Computed values

[r2SCAN+rVV10] hexagonal Na₂LiBi (P6₃/mmc): volume = 26.8 Å³ per atom
[HSE] TlYF6 (P-6m2): calculated least direct gap = 3.95 eV
[r²SCAN] tetragonal Ca₂Mn₅Ge₃ (I4/mmm) (remark: the magnetic order is undecided): net magnetic moment = 0.27 μB per atom
[the Bethe-Salpeter equation (on r2SCAN's bands)] matlockite-type SrBrF: binding energy of the lowest singlet exciton by the Bethe-Salpeter equation = 0.698 eV, height of the first bright exciton above the lowest singlet = 161 meV, total oscillator strength of the first bright exciton = 10.65 per nm³, best-polarised oscillator strength of the first bright exciton = 16.0 per nm³, height of the lowest singlet exciton above the lowest triplet = 181.8 meV
[G0W0 from r2SCAN] tetragonal Cs₂NbSBr₅ (I4mm): least direct gap by G0W0 from r2SCAN = 3.49 eV, excess of the least direct gap over the band gap by G0W0 from r2SCAN = 0.07 eV
[HSE] trigonal Lu₂O₂Se (P3̄m1): calculated least direct gap = 3.08 eV, density = 9.37 g/cm³
[r2SCAN+rVV10] trigonal Nb₂N (P3̄m1): net magnetic moment = 0.00 μB per atom
[r2SCAN+U] rhombohedral Ni₄MnO₅ (R3̄m): density = 6.48 g/cm³, energy above competing phases = 9 meV/atom
[GGA-PBEsol] cubic V₃Co₂N (P4₁32): largest atomic moment = 1.02 μB, magnetisation = 0.39 T, size of the spin polarisation at Fermi level = 18 %, lead of parallel spins over the best other order = 13 meV per magnetic atom
[r²SCAN] rhombohedral YFe₃ (R3̄m): net magnetic moment = 1.62 μB per atom [experiment: saturation moment per atom = 1.25 μB]
[r²SCAN] V2BeB3 (P63/mmc): density = 4.92 g/cm³, energy above competing phases = 49 meV/atom, cohesive energy = 5.94 eV/atom, states at Fermi level = 0.31 per eV per atom
[PBE0] Lu3BO6 (Cmc21): formation energy = -3.38 eV per atom
[r²SCAN] tetragonal Li₄IrO₄ (I4/m): formation energy = -1.68 eV per atom
[r2SCAN+U+rVV10] Co2SiO4 (Fd-3m): volume = 9.6 Å³ per atom [experiment: Co2SiO4 (Pnma): volume = 10.51 Å³/atom (55 K, diffraction)]
[GGA-PBE] Cs4SiSe4 (I-42m): volume = 57.3 Å³ per atom [experiment: Cs4SiSe4 (P-43n): volume = 39.32 Å³/atom (293 K, diffraction)]
[r²SCAN] beta-HfNBr (R-3m): density = 7.92 g/cm³, energy above competing phases = -150 meV/atom, cohesive energy = 6.07 eV/atom
[r2SCAN+D4] orthorhombic SiH₃Br (Cmc2₁): calculated band gap = 5.30 eV
[r²SCAN] Hf3PbC2 (P63/mmc): net magnetic moment = 0.00 μB per atom
[GGA-PBE] monoclinic K₂TiBr₆ (P2₁/c): formation energy = -1.48 eV per atom [experiment: K2TiBr6 (phase not stated): formation enthalpy = -1493 kJ/mol, or -1.719 eV/atom]
[GGA-PBE] Mg3Au2In3Ga (I4mm): net magnetic moment = 0.00 μB per atom
[r²SCAN] tetragonal Ba₂Fe₃O₆Te (P4₂/mmc): volume = 21.1 Å³ per atom
[r²SCAN] monoclinic TlIn₃Te₆ (Cm): energy above competing phases = 75 meV/atom
[r2SCAN+rVV10] tetragonal LuBiO₂Cl₂ (P4/nmm): net magnetic moment = 0.00 μB per atom
[r2SCAN+rVV10] CaBiO2Br (Cmcm): volume = 19.4 Å³ per atom
[GGA-PBEsol] orthorhombic FeBO₃ (Pnma), compare: structure: volume in PBEsol = 9.08 Å³ per atom, formation energy in PBEsol = -1.787 eV per atom, largest moment on an atom in PBEsol = 3.58 μB [experiment: FeBO3 (R-3c): volume = 8.95 Å³/atom (diffraction)]
[r2SCAN+rVV10] CaAgN (I4/mmm): density = 4.94 g/cm³, energy above competing phases = 120 meV/atom, cohesive energy = 3.88 eV/atom, states at Fermi level = 0.03 per eV per atom
[r2SCAN+U+rVV10] hexagonal VO (P6₃/mmc): volume = 9.9 Å³ per atom [experiment: VO (Fm-3m): volume = 8.74 Å³/atom (diffraction)]
[r²SCAN] monoclinic SiO₂ (Cc): density = 2.22 g/cm³, energy above competing phases = 8 meV/atom, cohesive energy = 6.46 eV/atom [experiment: density = 2.26 g/cm³ (low tridymite (monoclinic)); SiO2 (quartz, P3121): cohesive energy = 1851 kJ/mol (0 K)]
[r²SCAN] tetragonal CsCu₂F₇ (P4/mmm): density = 4.47 g/cm³, energy above competing phases = 9 meV/atom, cohesive energy = 3.43 eV/atom
[r2SCAN+rVV10] monoclinic Ca₆Rh (C2/m): density = 2.18 g/cm³, energy above competing phases = 6 meV/atom, cohesive energy = 2.89 eV/atom
[r2SCANh] monoclinic FePdCl₆ (C2): band gap by r2SCANh = 1.53 eV, excess of the least direct gap over the band gap by r2SCANh = 0.06 eV
[r²SCAN] orthorhombic Sr₂Ru₃PdAs₄ (C222): density = 7.25 g/cm³, cohesive energy = 4.58 eV/atom, states at Fermi level = 0.398 per eV per atom